Within AM05, HfMo4TaW2 (P4/mmm, #123) is found to have a DOS within ~0.2 eV of EF of 0.565 states/eV per atom. Within r2SCAN0+SOC, Al4GaInN3P3 (Cm, #8) (+3% strain along [100], no Poisson relaxation) is found to have a theoretical minimum direct band gap of 1.876 eV, a total energy per atom referenced to zero strain of 9.658 meV per atom and a uniaxial normal stress (compression negative) of 6.508 GPa. Within MACE-MPA-0 (machine-learned potential), Ga4N3P (I-42m) is found to have a volume of 13.7 Å³ per atom. Within PBEsol, In3La3Rh2 (P-62m, #189) is found to have a volume of 24.7 Å³ per atom. ZrNbGaC (P-6m2) was studied in LDA, where its DOS within ~0.2 eV of EF equals 0.335 states/eV per atom. I6LiNaSn2 (R3, #146) was studied in PET-MAD-S 1.6 (machine-learned potential), where its elastic constant C44 equals 9.27 GPa, its Poisson's ratio (Voigt–Reuss–Hill average) equals 0.293, its longitudinal sound speed in the polycrystalline material equals 2.316 km/s, its polycrystalline transverse sound velocity equals 1.252 km/s and its Debye temperature (elastic) equals 123.2 K. Within PBEsol, CuSn3Sr2 (Cm, #8) is found to have a volumetric mass density of 6.170 g/cm^3, an average nearest-neighbor distance ⟨dNN⟩ of 2.876 Å, an a-axis length of 11.67 Å, a b-axis lattice constant of 4.692 Å, a c of 7.728 Å and a lattice parameter β (conventional cell) of 130.8 degrees. Within PBEsol+DMFT, Al2NiSrZn (I4mm, #107) (constrained to the SrPtZnAl2 lattice) is found to have a theoretical energy gap of 0.00 eV. Cd2S3SeSn (Cm, #8) was studied in TASK, where its me* equals 0.34 m_0. Ni2CuAl (I4/mmm) was studied in rev-vdW-DF2, where its ΔEf equals -0.40 eV/atom. In experiments on Ni2CuAl (alloy, Pm-3m), the formation enthalpy is -155.6 kJ/mol (high-temperature direct reaction calorimetry). Within PBEsol, hcp Au is found to have a Debye temperature (elastic) of 164.8 K. When Au (fcc, Fm-3m) is measured, the Debye temperature is 170 K (298 K). BCd2ClN2 (C2/c, #15) was studied in PET-MAD-S 1.6 (machine-learned potential), where its lowest zone-center optical phonon frequency (negative if imaginary) equals 40.29 cm⁻¹. Within TASK, CuAgHgSiTe4 (I-4) is found to have a theoretical minimum direct band gap of 0.550 eV. Within PBEsol, CuGaY2 (P4/mmm, #123) is found to have a B0 of 74 GPa. AsTi (P-6m2, #187) (-1% biaxial strain parallel to (0001)) was studied in HSE06, where its DOS within ~0.2 eV of EF equals 0.205 states/eV per atom, its spin polarization ratio near the Fermi energy equals 15.63 %, its max. atomic spin moment ms equals 0.703 μB, its total energy per atom referenced to zero strain equals 2.133 meV per atom and its average of the two in-plane principal stresses (tension taken as positive) equals -2.088 GPa. Within PBEsol on HSE06 bands with spin–orbit coupling, Al2InN3 (P-3m1, #164) (-0.8% strain applied along the [11-20] axis) is found to have an electron mobility averaged over all directions at 300 K of 459.5 cm2/V·s, an electron mobility along the stress direction at 300 K of 429.0 cm2/V·s, a mean electron mobility transverse to the applied stress at 300 K of 474.7 cm2/V·s, a μp at 300 K (isotropic average) of 44.49 cm2/V·s, a hole mobility along the stress direction at 300 K of 36.80 cm2/V·s and a 300 K mobility of holes averaged over directions perpendicular to the stress of 48.34 cm2/V·s. Au2GaMn (Fm-3m, #225) (-1.2% strain applied along the [110] axis) was studied in r2SCAN+rVV10 (remark: doubtful: the k-mesh, or the interpolation on it, may be too coarse), where its total energy per atom referenced to zero strain equals 0.447 meV per atom and its uniaxial normal stress (compression negative) equals -0.504 GPa. 1T-CCl2Sc2 was studied in HSE06+D3(BJ), where its lowest zone-center optical phonon frequency (negative if imaginary) equals 133.2 cm⁻¹. NiSe2 (P-3m1, #164) was studied in LDA, where its DOS within ~0.4 eV of EF equals 0.493 states/eV per atom. P2Pd (C2/c, #15) was studied in r2SCAN (remark: without LO-TO splitting), where its highest-frequency Γ mode without LO–TO splitting equals 462 cm⁻¹. Within HISS+SOC, PbGe3O8 (R-3) is found to have a theoretical energy gap of 3.36 eV. Within EAM (force field), CuPt3Ti4 (Pmmm, #47) is found to have a volume of 15.6 Å³ per atom. TiVCo2P2 (P-4m2) was studied in r2SCAN+rVV10, where its DOS within ~0.2 eV of EF equals 0.484 states/eV per atom, its spin polarization ratio near the Fermi energy equals 87.37 % and its max. atomic spin moment ms equals 1.081 μB. Within PET-OMat-S (machine-learned potential), AsTe2 (C2/m, #12) is found to have a lowest zone-center optical phonon frequency (negative if imaginary) of -36.48 cm⁻¹.